According to r2SCAN+rVV10, PbMoO4 (I41/amd) (at the lattice parameters of BaMoO4) has an effective mass of electrons of 0.93 m0.
At the r2SCAN+rVV10 level, YHfSb (P4/nmm) shows a density of states N(E) averaged over approximately E_F ± 0.2 eV of 0.736 states/eV per atom.
At the HSE06+D3 level, hexaiodobenzene (C6I6) shows a lattice parameter a of 8.964 Å, a lattice parameter b of 4.472 Å, a c-axis length of 18.02 Å, a ρ_calc of 4.272 g cm⁻³, an average nearest-neighbor distance of 1.746 Å and a conventional unit-cell parameter β of 116.2 degrees. When C6I6 (P21/c) is measured, a = 8.87, b = 4.29 Å (on the paper's own axes).
According to GGA-PBEsol, CsInCdCl6 (P312) has a heat of formation of -1.4 eV atom⁻¹.